{"compound": "C₂₀H₁₄N₂", "space_group": "P1̄", "method": "r2SCAN+D3(BJ)-ATM", "atomic volume [A^3/atom]": 9.0, "measured": "volume 9.28 Å³/atom (296 K, diffraction)"}
{"compound": "RbKCs₂Te₆", "space_group": "Cm", "method": "PET-OMAD-S (machine-learned potential)", "atomic volume [A^3/atom]": 40.3}
{"compound": "Al₄W", "space_group": "I4/m", "method": "DFT-HSE06", "remark": "doubtful: the cell is unstable against strain in DFT", "C11 [GPa]": 123.2, "C12 [GPa]": 196.9, "C13 [GPa]": 93.33, "C33 [GPa]": 229.6, "C44 [GPa]": 44.48}
{"compound": "CsMg4SbAs2", "space_group": "P4/mmm", "method": "DFT-r2SCAN", "C13 [GPa]": 10.62, "C33 [GPa]": 39.70, "C44 [GPa]": 9.11, "Poisson's ratio from the Hill-averaged bulk and shear moduli": 0.242, "longitudinal sound speed in the polycrystalline material [km/s]": 3.721, "polycrystalline transverse sound velocity [km/s]": 2.171}
{"compound": "TiCo6Ge6", "space_group": "P6/mmm", "method": "mBEEF", "density of states within about 0.4 eV of the Fermi energy [states/eV per atom]": 0.537}
{"compound": "HfZr3N4", "space_group": "C2/m", "system": "+1.5% uniaxial strain along [100]", "method": "SevenNet-l3i5 (machine-learned potential)", "atomic volume [A^3/atom]": 12.2}
{"compound": "CdMn₃Ge₂", "space_group": "P6/mmm", "method": "WC", "magnetic moment per atom [μ_B/atom]": 1.14}
{"compound": "GaCo₂Sc₃", "space_group": "P4/mmm", "system": "antiferromagnetic order between adjacent (100) planes", "method": "BEEF-vdW", "density of states within about 0.4 eV of the Fermi energy [states/eV per atom]": 0.628, "largest local spin magnetic moment μ_spin [μ_B]": 0.461, "ΔE vs. the FM-initialized calculation [meV per Co atom]": 30.63}
{"compound": "D019 SnNi₃", "system": "2 GPa", "method": "DFT-r2SCAN", "atomic volume [A^3/atom]": 12.4, "measured": "SnNi3 (P63/mmc) at ambient pressure: volume 12.89 Å³/atom (diffraction)"}
{"compound": "Fe2Si", "space_group": "P-3m1", "system": "no spin", "method": "OFR2", "calculated energy band gap [eV]": 0.00}
{"compound": "AlIrZr", "space_group": "P6̄2m", "method": "DFT-PBEsol", "density of states within about 0.2 eV of the Fermi energy [states/eV per atom]": 0.568}
{"compound": "Zn₂CuBa", "space_group": "R3̄m", "method": "DFT-r2SCAN", "reflectance at 589 nm [%]": 70.54, "index of refraction at 589 nm": 1.107, "imaginary part of the refractive index at 589 nm": 3.255, "index of refraction at 193 nm": 0.785, "imaginary part of the refractive index at 193 nm": 1.467}
{"compound": "GaCoSc₂", "space_group": "P4/mmm", "method": "DFT-r2SCAN", "lowest optical phonon frequency at Γ (imaginary shown as negative) [cm^-1]": 128.7}
{"compound": "NbSn₂TiSe₈", "space_group": "P3m1", "method": "DFT-r2SCAN", "density of states within about 0.4 eV of the Fermi energy [states/eV per atom]": 0.282}
{"compound": "C₂₂H₁₄N₂", "space_group": "P2₁/c", "method": "HSE06+D3", "shortest C–neighbor distance in the first coordination shell [Å]": 1.078, "distance from C to its farthest first-shell neighbor [Å]": 1.446}
{"compound": "AuInSc₂Se₄", "space_group": "P2/m", "method": "SG4", "calculated energy band gap [eV]": 0.00}
{"compound": "PbSiC₂", "space_group": "Pmm2", "method": "optB88-vdW", "density of states within about 0.2 eV of the Fermi energy [states/eV per atom]": 0.316}
{"compound": "Cu₃Ni₂Zr", "space_group": "P6/mmm", "method": "vdW-DF2", "atomic volume [A^3/atom]": 14.6}
{"compound": "InCo₂Ni₂Pd", "space_group": "P3m1", "method": "DFT-PBEsol", "magnetic moment per atom [μ_B/atom]": 0.62}
{"compound": "Hg₃MgSe₃Te", "space_group": "P3m1", "system": "+1.5% equibiaxial strain in (112̄0)", "method": "DFT-r2SCAN", "lattice strain Δd/d_0 of the (112̄0) planes [%]": -1.604}
{"compound": "TaCo", "space_group": "P21/m", "method": "DFT-r2SCAN", "polycrystalline transverse sound velocity [km/s]": 2.682, "Debye temperature derived from elastic moduli [K]": 370.3}
{"compound": "Ruddlesden-Popper strontium orthotitanate", "method": "GW (G0W0@PBEsol)", "calculated min. direct gap [eV]": 4.088}
{"compound": "TiAl3-type Pt₃V", "system": "+2.4% equibiaxial strain in (001)", "method": "MS-PBEl", "magnetic moment per atom [μ_B/atom]": 0.24, "measured": "unstrained Pt3V (I4/mmm): saturation moment per atom 0.025 μB (4.2 K, high-field magnetization to 150 kOe)"}
{"compound": "MgPd5Sn", "space_group": "P4/mmm", "method": "DFT-r2SCAN", "bulk modulus B [GPa]": 135}
{"compound": "Cu₇Rh", "space_group": "P6̄m2", "system": "5 GPa", "method": "DFT-r2SCAN", "cell parameter a [Å]": 4.025, "lattice constant c [Å]": 7.201, "crystal density [g/cc]": 9.001, "average nearest-neighbor distance [Å]": 2.336, "shortest Cu–neighbor distance in the first coordination shell [Å]": 2.324, "distance from Cu to its farthest first-shell neighbor [Å]": 2.630}
{"compound": "Tl₂TaTi₃C₂", "space_group": "P3m1", "system": "4.5 GPa", "method": "DFT-r2SCAN", "calculated energy band gap [eV]": 0.00}
{"compound": "C2H12F6N6Ti", "space_group": "C2/m", "system": "-1.2% biaxial strain in the (001) plane", "method": "r2SCAN+rVV10", "atomic volume [A^3/atom]": 9.3}
{"compound": "Cu₃SrBa₂As₃", "space_group": "R32", "system": "ordered R32 structure with 42% unlike-atom pairs", "method": "PET-OMat-S (machine-learned potential)", "relative energy taking the R32 atomic ordering with 67% unlike-species pairs as zero [meV/atom]": -3.578}
{"compound": "Sn₄Ni₅Co₃", "space_group": "P3m1", "method": "revTPSS", "remark": "doubtful: it includes the strain energy of another functional's geometry", "enthalpy of formation [eV/atom]": -0.15}
{"compound": "B₂SbAs", "space_group": "Cm", "system": "ordered Cm structure with 50% unlike-atom pairs", "method": "DFT-PBEsol", "relative energy taking the Cm atomic ordering with 44% unlike-species pairs as zero [meV/atom]": -5.080}
{"compound": "La3ZrIr2Rh2", "space_group": "P4mm", "method": "DFT-r2SCAN", "enthalpy of formation [eV/atom]": -0.71}
{"compound": "SnNb₄C₃", "space_group": "P6₃/mmc", "method": "DFT (LDA)", "density of states within about 0.4 eV of the Fermi energy [states/eV per atom]": 0.415}